Zr4CrMn3 (space group P4/mmm)
functional: PET-OMat-S (machine-learned potential)
remark: without LO-TO splitting
top optical phonon: 201 cm-1

rhombohedral CdCN2 (space group R-3m), [11-20], [0001] shear strain component = +2.4%
functional: PBEsol
calculated band gap: 2.20 eV

monoclinic Al4Se3S2 (space group C2/m)
functional: PET-OMat-S (machine-learned potential)
energy of formation: -0.71 eV/atom

trigonal Pb3ZnS2Te2 (space group P3m1)
functional: PBEsol
remark: without LO-TO splitting
top optical phonon: 282 cm-1

monoclinic Ba2TeSeS2 (space group Pm)
functional: HSE06+D3(BJ)
calculated smallest direct gap: 1.223 eV

rhombohedral Pb2Si3C2Ge3 (space group R3m)
functional: r2SCAN
volume: 20.0 Å³/atom

BeHg3S4 (space group P-43m)
functional: HSE06
calculated band gap: 1.37 eV

orthorhombic Cr3Cu (space group Cmmm)
functional: r2SCAN
density: 8.006 g/cm³
mean distance to the nearest neighbour: 2.419 Å
lattice constant a: 2.866 Å
lattice constant b: 3.896 Å
lattice constant c: 8.154 Å
mean distance from the Cr site to its 14 nearest neighbours: 2.612 Å

rhombohedral Ba4SbO6 (space group R-3c)
functional: HSE06
lowest optical phonon at the zone centre (negative if imaginary): -697.5 cm⁻¹

orthorhombic TaNbMo2 (space group Pmmm)
functional: r2SCAN
energy of formation: -0.09 eV/atom

rhombohedral MgPb3Se2Te2 (space group R3m), -1% (10-10) biaxial strain
functional: GFN1-xTB (tight binding)
volume: 26.0 Å³/atom

C4H12F4O2Se2Sn2 (space group P-1), +2.4% uniaxial strain along [100], other dimensions held
functional: HSE06+D3
calculated smallest direct gap: 5.097 eV

monoclinic RuGe (space group C2/m), uniaxially strained by +2% along [001], zero transverse strain
functional: PBEsol
density of states within about 0.2 eV of the Fermi level: 0.763 states/eV per atom

SrFe2Se6 (space group P-31m)
functional: PBEsol
remark: doubtful: the cell's symmetry or starting geometry may have kept it from a lower structure
net moment: 0.18 μB/atom

monoclinic Ba2Ge2AsP3 (space group C2), ε_[001] = -1.6%, uniaxial
functional: M11
calculated smallest direct gap: 5.239 eV

CrMo2SiN2 (space group P4mm)
functional: r2SCAN
energy of formation: -0.22 eV/atom

trigonal SnTaMoS6 (space group P3m1)
functional: SOGGA
density of states within about 0.2 eV of the Fermi level: 0.340 states/eV per atom

CdGaAsSe (space group R3m)
functional: r2SCAN
hole mass (harmonic mean over directions): 0.105 m_e
shear modulus (Hill average): 28.50 GPa
Young's modulus (Hill average): 73.89 GPa
elastic constant C11: 100.3 GPa
elastic constant C12: 37.10 GPa

tetragonal Mn2B (space group I4/mcm)
functional: BEEF-vdW
volume: 8.8 Å³/atom
experimental value: volume = 9.29 Å³/atom (diffraction)

tetragonal MnIr2Al3 (space group P4/mmm), -3.6% (110) biaxial strain, out-of-plane dimension fixed
functional: r2SCAN
density of states within about 0.2 eV of the Fermi level: 0.299 states/eV per atom
spin polarisation near the Fermi level: 16.45 %
largest spin moment on one atom: 2.491 μB

monoclinic FeCo3Pt (space group P21/m), external pressure of 12 GPa
functional: r2SCAN
lattice constant a: 5.647 Å
lattice constant b: 3.577 Å
lattice constant c: 5.686 Å
density: 12.37 g/cm³
mean distance to the nearest neighbour: 2.426 Å
shortest distance from Co to its first shell of neighbours: 2.398 Å

Ta3Cr2Mo4 (space group P-3m1), +2.25% uniaxial strain along [1-100], other dimensions held
functional: r2SCAN+SOC
density of states within about 0.2 eV of the Fermi level: 0.565 states/eV per atom

orthorhombic In3AlP2Sb2 (space group Amm2)
functional: r2SCAN
density: 4.896 g/cm³
mean distance to the nearest neighbour: 2.558 Å
lattice constant a: 8.688 Å
lattice constant b: 8.673 Å
lattice constant c: 12.19 Å

orthorhombic Mn3Co4Ni5 (space group Pmm2)
functional: PET-OMat-S (machine-learned potential)
bulk modulus: 143 GPa

rhombohedral B5NAs2Sb2 (space group R3m)
functional: PBEsol
energy of formation: 0.40 eV/atom

tetragonal CdSnO2 (space group I-42d)
functional: PBEsol
density of states within about 0.2 eV of the Fermi level: 0.197 states/eV per atom

tetragonal Co4CdIn3 (space group P4/mmm)
functional: PBEsol
volume: 14.4 Å³/atom

tetragonal NiAl7 (space group I4/mmm)
functional: MACE-MPA-0 (machine-learned potential)
lowest optical phonon at the zone centre (negative if imaginary): 63.38 cm⁻¹

triclinic Pb4H6Cl10Si4 (space group P-1)
functional: HISS
calculated band gap: 3.25 eV

CoNi3Se4 (space group P-43m)
functional: PBEsol
bulk modulus: 50 GPa

tetragonal Mo2Ni (space group I4/mcm), +1.6% (001) biaxial strain, out-of-plane dimension fixed
functional: PBEsol
density of states within about 0.2 eV of the Fermi level: 1.085 states/eV per atom
energy relative to the unstrained cell: 12.65 meV/atom
mean in-plane stress, positive in tension: 9.221 GPa

monoclinic Ba5N2SeS (space group Cm), same cell size and shape as Sr5N2SeS
functional: r2SCAN
calculated band gap: 0.85 eV